formula, space group, case, method, remark, conduction band minimum below the vacuum level [eV], experimental value
Sn2GeSe6, C2/m, "two-dimensional crystal, 3 layers thick", PBE+D3, -, 5.50, -
4H-Ge, P63/mmc, "(10-10) surface, 13.9 Å film, hydrogen-capped", DFT (PBEsol), -, 3.75, -
Ga2SeS, -, two-dimensional crystal, DFT (PBEsol), doubtful, 3.84, -
LiCaP, P-62m, "(10-10) face, 6.0 Å thin film", r2SCAN meta-GGA, -, 2.10, -
InP, -, "(110) film, about 8 Å thick, with N for the outermost P", PBE+D4, -, 4.57, -
wurtzite zinc monosulfide, P6_3mc, "(11-20) face, 7.6 Å thin film", DFT (PBE), -, 3.38, "ZnS (zincblende, F-43m): electron affinity 3.9 eV"
2H-WS2, P63/mmc, "sheet, 3 layers", HSE06@PBE, -, 3.63, "WS2 (R3m): electron affinity 3.62 eV (film, 1 layer, inverse photoemission with UPS)"
Mg2AsCl, R3m, "(11-20) face, 4.4 Å thin film", DFT (PBEsol), -, 3.74, -
zirconium titanate, Pmn2_1, "(100) face, 3.9 Å thin film", r2SCAN meta-GGA, -, 3.19, -
rutile TiO2, P42/mnm, "(100) surface, 4.6 Å film", DFT (PBE), -, 4.75, "TiO2 (rutile, P42/mnm): electron affinity 4 eV (single crystal, vacuum-reduced n-type, derived using Au work function 4.9 eV, Au Schottky barrier height)"
ZrS2, P-3m1, "sheet, 3 layers", DFT-LDA, -, 5.65, -
A-type Lu2O3, P-3m1, "(0001) surface, 11.4 Å film", WC, -, 2.82, Lu2O3 (Ia-3): electron affinity 2 eV
In2O3, Pbcn, "(010) surface, 8.3 Å film", PBE0@PBE, -, 5.63, In2O3 (Ia-3): electron affinity 4.5 eV
wolframite-type scandium orthotantalate, -, "(010) face, 11.3 Å thin film", DFT (PBEsol), -, 3.02, -
SnPtSe4, -, "two-dimensional crystal, in-plane strain ε_xx = ε_yy = -2%", DFT (PBEsol), -, 4.61, -
YSc2In2N5, Imm2, "(010) face, 6.9 Å thin film", r2SCAN+rVV10, -, 2.84, -
NbVO5, Cm, "(010) surface, 7.4 Å film", DFT (PBE), -, 4.87, -
SiSn, P6_3mc, "(10-10) face, H-terminated 11.1 Å slab", DFT (PBE), -, 3.66, -
MgZnO2, R-3m, "(10-10) face, 3.5 Å thin film", PBE+D3(BJ), -, 3.59, -
SnHfO3, R-3, "two-dimensional crystal, number of layers: 1", BLYP, doubtful: the result may have an error that comes from the set-up or the analysis, 2.29, -
CeAgZnAs2, P3m1, "(11-20) face, 6.5 Å thin film", DFT (PBE), -, 3.56, -
indium(II) sulfide, -, two-dimensional crystal, HSE06@PBE, -, 4.45, -
gallium sesquioxide, -, "(100)-cut slab, thickness t ≈ 12 Å", HSE06 hybrid DFT, -, 4.48, -
Ba2PtH6, Cmce, "(110) surface, 10.9 Å film", AM05, -, 1.37, -